DFT results

AgCu3Al4O8 [R-3m], N on O's site
functional: the study of a defect (r²SCAN, against HSE06's band edges, with one trapped carrier's self-interaction removed)
ΔEf of the defect at midgap under optimal growth conditions for its formation: 3.85 eV

W2N3 [P63/mmc, No. 194]
functional: r²SCAN+rVV10
V/N: 11.1 Å³ per atom

FeZr6Br12 [R-3, No. 148]
functional: HSE06
calculated band gap: 0.00 eV

NaPtGa2 [R-3m, No. 166]
functional: r²SCAN
V/N: 19.1 Å³ per atom

TlCrGeSeS3 [R-3]
functional: r²SCAN
density: 4.51 g/cm³
energy above the convex hull of competing phases: 36 meV atom⁻¹
E_coh: 3.61 eV per atom

Ba3AlO4F [I4/mcm, No. 140]
functional: r²SCAN+rVV10
density: 5.84 g/cm³
energy above the convex hull of competing phases: 18 meV atom⁻¹
E_coh: 5.85 eV per atom

perovskite SrHfS3 [Pnma, No. 62]
functional: r²SCAN
bulk modulus: 79 GPa

PaN [Fm-3m, No. 225]
functional: r²SCAN
formation energy: -1.78 eV per atom

Sr2LaCu2O7 [I4/mmm, No. 139]
functional: r²SCAN
calculated band gap: 0.00 eV

Ta2O5 [I4/mmm]
functional: HSE06
calculated band gap: 2.61 eV
measured: Ta2O5 (phase not stated): band gap 4.0 eV (n-type)

Al3TaN4 (11-22) surface [P3m1, No. 156]
functional: r²SCAN
E_surf: 2.17 J/m^2

TiAl2 [Immm, No. 71]
functional: r²SCAN
V/N: 16.1 Å³ per atom
measured: TiAl2 (Cmmm): volume 16.09 Å³/atom (diffraction)

Ag2HgSnS4 [Pmn21, No. 31]
functional: HSE06
calculated band gap: 1.03 eV
measured: band gap 1.32 eV (wurtzite-stannite)

Ba2PdGeSi2 [Fmmm]
functional: r²SCAN+rVV10
bulk modulus: 62 GPa

CsLa2Te3 [P63/mmc, No. 194]
functional: r²SCAN+rVV10
V/N: 39.3 Å³ per atom

2H-VS2
functional: r²SCAN+rVV10
net magnetization: 0.00 μB/atom

HfTiV2Si2 [Pmma, No. 51]
functional: r²SCAN
formation energy: -0.73 eV per atom

Pd4Ge3As9 [R3, No. 146]
functional: r²SCAN
calculated band gap: 0.00 eV

Tl4CdO3 [R-3m, No. 166]
functional: r²SCAN
bulk modulus: 28 GPa

CsTa8Si2Te8 [P4/m, No. 83]
functional: r²SCAN+rVV10
net magnetization: 0.00 μB/atom

Mg7HfSn7GeF48 [P1, No. 1]
functional: r²SCAN
V/N: 13.8 Å³ per atom

W2AlC [P63/mmc]
functional: r²SCAN
density: 12.74 g/cm³
energy above the convex hull of competing phases: 261 meV atom⁻¹
E_coh: 6.68 eV per atom
DOS at EF: 0.63 per eV per atom

Be2BPN4 [Pc, No. 7]
functional: r²SCAN
formation energy: -1.19 eV per atom

ZnOsO4 [Cmmm, No. 65]
functional: r²SCAN
remark: with most of the surface rearranged
weighted surface energy of the Wulff shape: 0.79 J/m^2
largest {hkl} Wulff area fraction: 60 %
ECS flatness: 1.21
elongation of the Wulff shape: 1.23
sphericity of the Wulff shape: 0.88
ΔEf (5 nm particle): -1.179 eV per atom